Computed values

Within HISS, a (1 1 0) slab of Ga2SiS in I-42d, no. 122 (11.7 Å thick) is found to have an electron affinity of 3.94 eV. Within HSE06, SnTaNbO6 in Cm, no. 8 is found to have an energy of formation of -2.45 eV/atom. A W-for-Nb substitution in VNbO4 in Pmma, no. 51 (1 of 4 replaced) was studied in r²SCAN, where its lattice constant a equals 3.940 Å, its lattice constant b equals 6.248 Å, its lattice constant c equals 8.686 Å, its mean distance from the doped site to its 5 nearest neighbours equals 1.928 Å and its change in volume per atom equals -0.384 %. Within GGA-PBEsol, V12Al3Sn in Pmmm, no. 47 is found to have a density of states within about 0.4 eV of the Fermi level of 1.316 states/eV per atom. Within r²SCAN, La3Al2Ga2 in Immm is found to have a density of 5.308 g/cm³, a mean distance to the nearest neighbour of 2.851 Å, a lattice constant a of 4.325 Å, a lattice constant b of 4.560 Å, a lattice constant c of 19.36 Å and a mean distance from Ga to its 2 nearest neighbours of 2.524 Å. Within r2SCAN+D3(BJ), In9Ga3SbSe11 in Cm (close pair) is found to have a shortest distance between the two Sb atoms of 2.919 Å. Within HSE06, K3Ag3As2 in R-3m, no. 166 is found to have a density of 4.295 g/cm³, a mean distance to the nearest neighbour of 2.905 Å, a lattice constant a of 6.071 Å, a lattice constant c of 21.47 Å and a mean distance from As to its 3 nearest neighbours of 2.555 Å. As measured, it has a = 5.99, c = 21.35 Å (diffraction). Within WC, Ge5Si2 in Imma, no. 74 (remark: doubtful: the k-points may have missed a band edge, or a crossing of bands) is found to have a computed widest gap near the Fermi level of 0.306 eV and a computed gap between filled and empty levels of 0.306 eV. A neutral Si-on-Ge antisite defect (next to 1 C) in Ge3Si2C in P3m1, no. 156 (pure-element reservoirs, 54-atom supercell) was studied in BEEF-vdW (remark: doubtful: it includes the strain energy of another functional's geometry), where its defect formation energy equals -0.54 eV. A neutral Nb vacancy in Na3NbS2Se2 in Fmm2 (32-atom cell, from the pure elements) was studied in HSE06, where its defect formation energy equals 4.69 eV. Within LDA, a neutral Rb vacancy defect in RbKPtTe2 in Imm2, no. 44 (supercell of 40 atoms) (remark: doubtful) is found to have a net spin moment of the cell of 0.002 μB and a largest spin moment on one atom of 0.001 μB. A (1 1 0) slab of KBaHgSb in F-43m, no. 216 (5.8 Å thick) was studied in r²SCAN, where its electron affinity equals 1.94 eV.